## orthorhombic Au3Sn2 (Fdd2)
PET-OMat-S (machine-learned potential) results
lowest optical phonon at the zone centre (negative if imaginary): 26.39 cm⁻¹

## CoPt2 (I4/mmm), (100) surface, 4.0 Å film
vdW-DF-cx results
magnetic moment: 0.99 μB per atom

## tetragonal V3Sn (P4/mmm)
HSE06 results
density of states within about 0.4 eV of the Fermi level: 0.669 states/eV per atom

## Mg2NbPd3 (P4/mmm), (110) surface, 8.2 Å film
r2SCAN results
surface energy: 1.55 J/m²

## orthorhombic Al2Te5 (Cmc2_1)
r²SCAN+rVV10 results
remark: doubtful
hole mass (harmonic mean over directions): 0.518 m_e

## WMo4S4Se6 (Cm), sheet, 2 layers
r²SCAN+D3(BJ) results
remark: doubtful
ionization energy: 5.60 eV

## orthorhombic SnSTe (Imma), (110) face, thickness t = 8.3 Å
PBEsol results
ionization energy: 5.47 eV

## monoclinic In4Al5GaAs8Bi2 (C2)
HSE06 results
remark: doubtful: it includes the strain energy of another functional's geometry
energy of mixing from In2Al3As4Bi and In2Ga3As4Bi in the I-4m2 structure: -2.017 meV/atom

## orthorhombic TaNbWSi6 (Fmm2)
BEEF-vdW results
remark: doubtful: it includes the strain energy of another functional's geometry
formation energy: -0.38 eV per atom

## tetragonal Ag7Cu3 (P4/mmm)
r2SCAN results
lattice constant a: 2.910 Å
lattice constant c: 18.37 Å
density: 10.10 g/cm³
mean distance to the nearest neighbour: 2.722 Å
shortest distance between two atoms: 2.461 Å

## monoclinic Hg3Zn4Te7 (Cm)
M06 results
calculated widest gap near the Fermi level: 1.479 eV
calculated gap between filled and empty levels: 1.479 eV

## LaVO4 (I41/a)
HSE06 results
calculated widest gap near the Fermi level: 4.793 eV
calculated gap between filled and empty levels: 4.793 eV
measured: LaVO4 (monoclinic monazite, P21/c): band gap 3.4 eV (powder, 300 K, diffuse reflectance)